First-principles data

In2GeHfO7 (Cm) (-1.5% biaxial strain in the (001) plane) was studied in DFT (PBEsol), where its calculated electronic band gap equals 2.55 eV.

Within DFT (LDA), AlGaHfMoO8 (Cm) (+2.4% biaxial strain in the (010) plane, other dimensions held) is found to have a calculated electronic band gap of 1.70 eV.

Ta4MoN4Cl4 (P3m1) was studied in DFT (PBE), where its calculated electronic band gap equals 0.00 eV.

Within DFT (LDA), RuZrMo4N6 (P3m1) is found to have a calculated electronic band gap of 0.00 eV.

KLaZr2O6 (Pmma) was studied in HSE06@PBE, where its calculated electronic band gap equals 5.27 eV.

Within DFT (PBEsol), a sheet of SnO is found to have a calculated electronic band gap of 2.33 eV.

CuAu-ordered In0.5Ga0.5P was studied in PBEsol0, where its calculated electronic band gap equals 2.32 eV. When In0.5Ga0.5P (alloy, F-43m) is measured, the band gap is 1.9 eV (295 K).

yttrium orthoaluminate (R32) (at 4 GPa) was studied in WC, where its calculated electronic band gap equals 4.14 eV.